Simulation summary

zinc blende CHf was studied in DFT (PBE), where its volume equals 16 Å³/atom.
Within r2SCAN meta-GGA, ordered SrHf₀.₅Zr₀.₅O₃ in Pmm2 (at 6 GPa) (remark: doubtful) is found to have a volume of 14 Å³/atom.
Within DFT (PBEsol), FeO₆Sr₂Ti in Fm3̄m is found to have a volume of 11 Å³/atom.
Zr3Mo3Si2 in R32 (-2% biaxial strain in the (0001) plane) was studied in PET-OMAD-S (machine-learned potential), where its volume equals 16 Å³/atom.
Within DFT (PBE), SrPbP in P-6m2 (at 6 GPa) is found to have a volume of 26 Å³/atom.
Within DFT (PBE), hexagonal diamond Sn in P63/mmc is found to have a volume of 37 Å³/atom. As measured, Sn (I41/amd) has a volume of 27.06 Å³/atom (298 K, diffraction).
Within r2SCAN meta-GGA, C₂TaW in P3m1 (-3.6% uniaxial strain along [1-100]) is found to have a volume of 13 Å³/atom.
Within rSCAN, hexagonal MoP (at 10 GPa) is found to have a volume of 14 Å³/atom. Experiment gives MoP (P-6m2) at ambient pressure a volume of 14.35 Å³/atom (diffraction).